Simulation summary

PBEsol gives Nb6Mg3Ag (Amm2) a cell volume per atom of 18.5 Å^3/atom.

optPBE-vdW predicts that C4H4BI3N2 (P-1) has an electron band mass of 3.32 m_e.

EV93 predicts that CdTiVO4 (Cm) has a mean density of states in a window of roughly ±0.2 eV centred on EF of 0.359 states/eV per atom, a near-EF spin polarization of 47.78 % and a maximum spin magnetic moment on a single atom of 2.226 Bohr magnetons.

r2SCAN predicts that Ta4GaB (P4/mcc) has a cell volume per atom of 15.2 Å^3/atom.

TM predicts that MgFeCu2N (P4/mmm) has a magnetic moment per atom of 0.00 μB per atom.

MACE-MPA-0 (machine-learned potential) predicts that VHg (Pm-3m) (remark: not the ground state) has a compression modulus of 86 GPa.

HSE06+BSE predicts that PbAl2S4 (I422) has a BSE refractive index at 589 nm of 2.945.

MACE-MPA-0 (machine-learned potential) gives Zr2TiNi2Si3 (Cmc21) (remark: without LO-TO splitting) a highest Γ-point phonon frequency of 384 cm⁻¹.

r2SCAN+SOC predicts that Ta4W5 (I4/mmm) has a mean density of states in a window of roughly ±0.2 eV centred on EF of 0.592 states/eV per atom.

rev-vdW-DF2 predicts that MoF5 (C2/m) has a cell volume per atom of 13.9 Å^3/atom. Experimentally, MoF5 (C2/m) has a volume of 14.65 Å³/atom (diffraction).

EAM (force field) predicts that Fe4Ni (I4/m) has a cell volume per atom of 11.7 Å^3/atom.

LDA predicts that CuHf (Pm-3m) has a mean density of states in a window of roughly ±0.2 eV centred on EF of 1.363 states/eV per atom, a Fermi-surface average of vF of 2.763 10⁵ m/s, a Voigt–Reuss–Hill shear modulus of 32.63 GPa, a Young's modulus (Voigt–Reuss–Hill average) of 91.43 GPa, a single-crystal elastic constant C11 of 175.8 GPa and a single-crystal elastic constant C12 of 143.4 GPa.

GW (G0W0@PBE) gives Ga2AlAs3 (I-4m2) a calculated Eg (direct) of 1.724 eV.

vdW-DF-cx gives ordered Cd0.6Zn0.4Te (Cm) (ε_biax = +0.8% in the (100) plane) a calculated Eg (direct) of 0.818 eV. Measurements on Cd0.6Zn0.4Te (alloy, F-43m) find a band gap of 1.84 eV (film, 4.5 K, exciton photoluminescence plus binding energy).

PBEsol gives HfZr2Pt4Ge4 (Immm) a formation enthalpy of -0.81 eV atom⁻¹.

CHGNet 0.3.0 (machine-learned potential) predicts that Ba2Fe2OSe2F2 (I4/mmm) has a cell volume per atom of 20.1 Å^3/atom. Experiment gives it a volume of 19.08 Å³/atom (293 K, diffraction).

MACE-MPA-0+D3(BJ) (machine-learned potential) gives gold trichloride (P21/c) (ε_biax = +1% in the (001) plane) an energy relative to the unstrained structure of 0.286 meV atom⁻¹ and a half-trace of the in-plane stress tensor (compression negative) of 0.160 GPa.

PET-MAD-S 1.6 (machine-learned potential) predicts that Y3CuAg2Sn3 (P-62m) has a lowest zone-center optical phonon frequency (negative if imaginary) of 73.12 cm⁻¹.

r2SCAN gives Co2PdMn4 (I4mm) (remark: not the ground state; doubtful) a magnetic moment per atom of 1.42 μB per atom.

WC predicts that CrGaB2O6 (R-3) (+2.25% [0001] uniaxial strain) has a magnetic moment per atom of 0.30 μB per atom.

HSE06 predicts that NaBe4As3 (P4/mmm) has a calculated band gap Eg of 0.78 eV.

PBEsol gives Nb4Ni3Rh (Pmmm) a compression modulus of 218 GPa.

SevenNet-l3i5 (machine-learned potential) gives Pt2Si3 (P63/mmc) (+3% biaxial strain in (10-10), no Poisson relaxation) an energy relative to the unstrained structure of 26.61 meV atom⁻¹ and a half-trace of the in-plane stress tensor (compression negative) of 8.071 GPa.

SG4 gives Pb4CdS4Te (I4/m) a cell volume per atom of 25.9 Å^3/atom.

HSE06@PBE predicts that a sheet of Ge2SSe has an electron affinity of 3.03 eV.

TASK gives COTe (R3m) (+2% [11-20] uniaxial strain) (remark: doubtful) an electron band mass of 1.74 m_e.

OFR2 predicts that Ni4In3Sn2Sb (P3m1) has a mean density of states in a window of roughly ±0.2 eV centred on EF of 0.376 states/eV per atom.

r2SCAN predicts that GdAu2Mg (Fm-3m) has a single-crystal elastic constant C12 of 73.81 GPa, a single-crystal elastic constant C44 of 2.73 GPa, a maximum spin magnetic moment on a single atom of 7.137 Bohr magnetons, a Poisson's ratio (Hill) of 0.459, an isotropic aggregate VP of 2.941 km/s and a polycrystalline transverse sound velocity of 0.806 km/s.

r2SCAN gives Cr4MgGa (P4/nmm) (remark: not the ground state; doubtful: the cells may be in different spin or electronic states, so their differences needn't come from the stated change) a compression modulus of 106 GPa.

HSE06 gives zinc(II) sulfide (P63mc) (+1.5% [1-100] uniaxial strain) a calculated band gap Eg of 3.34 eV. Experiment gives unstrained ZnS (phase not stated) a band gap of 3.68 eV (300 K, direct).

PBEsol gives Li2InNiF8 (Cmmm) (at 9 gigapascals) (remark: doubtful) an electron band mass of 2.80 m_e.

PET-OMat-S (machine-learned potential) predicts that elpasolite Cs2NaYBr6 (Fm-3m) (+1.6% biaxial strain in the (001) plane) has an energy relative to the unstrained structure of 1.759 meV atom⁻¹ and a half-trace of the in-plane stress tensor (compression negative) of 0.440 GPa.